DFT results

Compound & Space group & System & expt. & Method & Result \\
\hline
Li3Fe5S8 & I-4 & - & - & r²SCAN+rVV10 & crystal density 3.02 g/cc; crystal binding energy relative to isolated atoms 4.20 eV/atom \\
CaCdS2 & P3m1 & - & - & r²SCAN & E_form -1.53 eV/atom \\
Sr2AgO2I & R-3m & - & - & r²SCAN+rVV10 & crystal density 5.01 g/cc; ΔE vs. competing phases 74 meV per atom; crystal binding energy relative to isolated atoms 4.43 eV/atom \\
Co2Rh4GaGe & R-3m & - & - & GGA-PBE & maximum magnetic moment on an individual atom 1.87 μ_B; net magnetization 0.59 T; unsigned degree of spin polarisation at EF 76 %; min(E_non-FM) − EFM 87 meV per magnetic atom \\
CsPbBiBr6 & P2_1 & - & - & r²SCAN+rVV10 & mean atomic volume 35.5 Å^3/atom \\
titanium ditelluride & R-3m & - & TiTe2 (P-3m1): band gap = 0 eV (metallic, no gap) & r²SCAN+rVV10 & calculated VBM–CBM gap 0.00 eV \\
NaLaSe4 & P4/nbm & - & - & r²SCAN+rVV10 & mean atomic volume 25.6 Å^3/atom \\
ScCrO4 & I4_1/amd & - & - & r²SCAN & G 44 GPa; Young's modulus 120 GPa \\
Ag(AsF6)F & P2_1/m & - & - & r²SCAN & E_form -1.97 eV/atom \\
ScMnNi4 & F-43m & double counting: fixed, kelvin: 600 & - & PBEsol+DMFT at 600 K with a fixed double counting, paramagnetic & charge gap of the paramagnetic DMFT solution 0.0 eV; max. long-lived local moment mz (DMFT, PM phase) 3.8 μ_B; largest single-axis instantaneous local moment from dynamical mean-field theory 3.91 μ_B \\
IrAl5 & I4/mcm & - & - & GGA-PBE & crystal density 5.37 g/cc; ΔE vs. competing phases 20 meV per atom; crystal binding energy relative to isolated atoms 4.53 eV/atom; electronic DOS g(EF) 0.31 per eV per atom \\
CdSnP8 & P1 & - & - & r²SCAN & crystal density 3.60 g/cc; crystal binding energy relative to isolated atoms 3.16 eV/atom; electronic DOS g(EF) 0.052 per eV per atom \\
LaTa2Si2C & P4/mmm & - & - & r²SCAN & E_form -0.66 eV/atom \\
calcium iodide & P-3m1 & - & - & GGA-PBE & net magnetic moment μ 0.00 μ_B/atom \\
bismuth dioxide & C2/c & - & band gap = 2.0 eV (powder) & HSE & calculated VBM–CBM gap 1.70 eV \\
Tl2P2S6 & Immm & - & volume = 24.65 Å³/atom (diffraction) & r²SCAN+rVV10 & mean atomic volume 24.2 Å^3/atom \\
Ca6PtI10 & P-3m1 & - & - & r²SCAN & calculated lowest direct bandgap 1.94 eV; calculated band gap in the presence of spin-orbit coupling 1.42 eV \\
KSiO(BO3) & P321 & - & - & r²SCAN & net magnetic moment μ 0.00 μ_B/atom \\
RbIn3Te4 & P4/mcc & - & - & r²SCAN+rVV10 & E_form -0.63 eV/atom \\
CsMn4F12 & R3 & - & - & GGA-PBE & mean atomic volume 17.7 Å^3/atom \\
manganese tellurite & P6_3mc & - & - & r²SCAN+U & ΔE vs. competing phases 49 meV per atom \\
Ba2LaOsO6 & R-3 & - & - & r²SCAN & maximum magnetic moment on an individual atom 1.37 μ_B; net magnetization 0.00 T; min(E_non-FM) − EFM -48 meV per magnetic atom \\
LiCoMnO4 & Imma & - & - & r²SCAN+U & crystal density 4.73 g/cc; ΔE vs. competing phases -46 meV per atom \\
RbAu2Br7 & C2/c & - & - & HSE & calculated lowest direct bandgap 1.65 eV \\
PdCuSn & P6_3/mmc & - & - & r²SCAN & crystal density 9.81 g/cc; ΔE vs. competing phases 159 meV per atom; crystal binding energy relative to isolated atoms 3.93 eV/atom; electronic DOS g(EF) 0.23 per eV per atom \\
melilite-type Sr2MnGe2O7 & - & - & - & r²SCAN+U & mean atomic volume 15.2 Å^3/atom \\
UIr2Zn3 & P6/mmm & - & - & GGA-PBE & maximum magnetic moment on an individual atom 1.62 μ_B; net magnetization 0.21 T; unsigned degree of spin polarisation at EF 51 %; min(E_non-FM) − EFM 20 meV per magnetic atom \\
PbGeF8 & Cmmm & - & - & r²SCAN & E_form -2.29 eV/atom \\
GdHg2 & P6/mmm & - & - & r²SCAN+rVV10 & G 33 GPa; Young's modulus 87 GPa \\
TlAgF6 & P4/mnc & - & - & r²SCAN & mean atomic volume 13.6 Å^3/atom \\
WIr3 & P6_3/mmc & - & - & GGA-PBE & net magnetic moment μ 0.00 μ_B/atom \\
MgCrVO4 & P4_122 & - & - & r²SCAN+U & calculated lowest direct bandgap 1.53 eV \\